* GaAlBi2 in Pmm2: PET-OMAD-S (machine-learned potential) (remark: without LO-TO splitting) highest zone-center phonon frequency 297 cm⁻¹
* Pd7Au2 in P-31m: SevenNet-l3i5 (machine-learned potential) formation energy 0.0 eV per atom
* Mg2Hg2ZnTe5 in I-4m2, (001) in-plane biaxial strain of +2%: PBEsol hole mass (harmonic mean over directions) 0.158 m_e, energy relative to the unstrained cell 3.137 meV/atom, mean in-plane stress, positive in tension 0.769 GPa
* Sc2GeTe in I-42d: r²SCAN formation energy -0.7 eV per atom
* Pd8SbP2 in C2/m, (100) plane strained biaxially by +1.5%, remaining dimensions unchanged: r²SCAN mean distance to the nearest neighbour 2.431 Å, shortest distance from Pd to its first shell of neighbours 2.375 Å, longest distance from Pd to its first shell of neighbours 2.512 Å
* C16H10HgN4O2 in P-1, at 1.5 GPa: rVV10 volume 10 Å³ per atom [expt.: C16H10HgN4O2 (P-1) at ambient pressure: volume = 10.44 Å³/atom (85 K, diffraction)]
* Zr2Ta2NbFe in C2/m: v2-sregTM (remark: doubtful: the average over energy may be far from the value at the Fermi level itself, and can even change the other way) density of states within about 0.2 eV of the Fermi level 0.860 states/eV per atom
* MnH2 in I4/mmm, at 15 GPa: LDA (remark: not the ground state) net magnetic moment 0.0 μB per atom
* NaHg2GaS4 in I-42m, (001) in-plane biaxial strain of +0.75%: r²SCAN volume 25 Å³ per atom
* Mg6Zn4Se2TeS7 in Pm: PET-OMat-S (machine-learned potential) bulk modulus 52 GPa
* MgCd4Te5 in R3m: GW (G₀W₀@PBEsol) calculated band gap 1.6 eV
* Cd3MnS3Se in Amm2: r²SCANh largest spin moment on one atom 4.453 μB, median energy of the optical transitions 6.702 eV
* V5Ge3 in P63/mcm, +2% uniaxial strain along [1-100]: MS-PBEl (remark: doubtful) density of states within about 0.4 eV of the Fermi level 0.718 states/eV per atom, spin polarisation near the Fermi level 12.92 %, largest spin moment on one atom 1.047 μB
* C4H9NO4Te in Pc: HSE06+D3 density 2.199 g/cm³, mean distance to the nearest neighbour 1.162 Å, lattice constant a 7.654 Å, lattice constant b 4.962 Å, lattice constant c 11.67 Å, β of the conventional cell 116.4 °
* HfZn3Ga3 in R-3m, -1.5% biaxial strain in the (0001) plane, other dimensions held: r²SCAN density of states within about 0.2 eV of the Fermi level 0.243 states/eV per atom, energy relative to the unstrained cell 6.449 meV/atom, mean in-plane stress, positive in tension -4.074 GPa
* lanthanum yttrium oxide in R-3, P = 6 GPa: HSE06 volume 15 Å³ per atom